Calculated properties

At the WC level, cubic GaB3P4 [P-43m, cubic] shows a G_VRH of 108.1 GPa, a Young's modulus (Voigt–Reuss–Hill average) of 257.6 GPa, an elastic tensor component C11 of 256.9 GPa, an elastic tensor component C12 of 80.61 GPa, an elastic tensor component C44 of 123.8 GPa and a Poisson's ratio from the Hill-averaged bulk and shear moduli of 0.192. At the PBE level, Si6ON7 [Pm] (middle pair) shows a calculated maximum bandgap in the neighbourhood of the Fermi energy of 2.092 eV and a calculated HOMO-LUMO energy gap ΔEHL of 2.092 eV. At the SCAN level, W2Mo2SeSTe6 [Cm] shows an electron band mass of 0.63 m₀. According to PBE, mercury replacing aluminum (Hg_Al) in triclinic ordered CuIn0.5Al0.5O2 [P-1, triclinic] (substituted fraction x = 1/4) has a calculated maximum bandgap in the neighbourhood of the Fermi energy of 0.721 eV and a calculated HOMO-LUMO energy gap ΔEHL of 0.000 eV. At the PBE level, cadmium replacing gallium (Cd_Ga) (3-fold site) in trigonal Ga2CS [P3m1, trigonal] (with 25% cadmium and +2% equibiaxial strain parallel to (0001) in the ordered crystal's frame) shows a unit-cell edge length a of 3.607 Å, a cell parameter along the c axis of 6.430 Å, a mean dopant-site bond length (CN = 3) of 2.189 Å and a change in cell volume per atom of 3.889 %. According to rev-vdW-DF2, a 2D sheet of trigonal MoSeTe [P-3m1, trigonal] (3 monolayers) (remark: doubtful) has a conduction band minimum below the vacuum level of 3.9 eV. At the PBE level, the (1 1 0) surface of rock-salt SnSe (14.7 Å thick film) shows an E_vac − EF of 4.1 eV. Experiment gives SnSe (Pnma) a work function of 3.9 eV. At the PBEsol level, selenium replacing phosphorus (Se_P) in trigonal ordered InP0.25As0.5Sb0.25 [P3m1, trigonal] (substituted fraction x = 1/4) (remark: doubtful) shows a ΔE_sub of -0.2 eV. According to PBE, the (0 1 0) surface of orthorhombic Ni2Si [Pnma, orthorhombic] (5.6 Å thick film) (remark: doubtful: it includes the strain energy of another functional's geometry) has a surface energy γ of 2.1 J m-2. According to r2SCAN+rVV10, trigonal MoSSe [P-3m1, trigonal] has a calculated maximum bandgap in the neighbourhood of the Fermi energy of 0.667 eV and a calculated HOMO-LUMO energy gap ΔEHL of 0.667 eV. When MoSSe (P3m1) is measured, the optical gap is 1.68 eV (film, 1 layer, photoluminescence). According to PBEsol, the (11-20) surface of Ge3Si [P3m1] (11.9 Å film, hydrogen-capped) has a conduction band minimum below the vacuum level of 3.5 eV. At the PBE level, the (0 0 1) surface of pyrite-type PdAs2 (12.2 Å thick film) shows an average nearest-neighbor distance of 2.467 Å, a z_max − z_min of the slab's atomic positions of 10.23 Å and a closest atom–atom distance of 2.450 Å. At the rVV10 level, monoclinic WMo2VO8 [Cm, monoclinic] (remark: doubtful: it includes the strain energy of another functional's geometry) shows an E_form of -2.1 eV atom⁻¹. At the r²SCAN level, the (100) surface of Cu2As [P4/nmm] (5.6 Å film) shows an E_vac − EF of 5.0 eV. At the revTPSS level, cubic Ba2RuTaO6 [Fm-3m, cubic] shows a mean density of states in a window of roughly ±0.4 eV centred on EF of 0.293 states/eV per atom, a spin polarization near the Fermi level of -67.92 % and a maximum local spin moment of 0.757 μ_B. According to PET-OMAD-S (machine-learned potential), B substituting for C in SiC [Imm2] (under +2.25% of biaxial strain in the (110) plane, 1 in 16) has a ΔE_sub of 1.7 eV.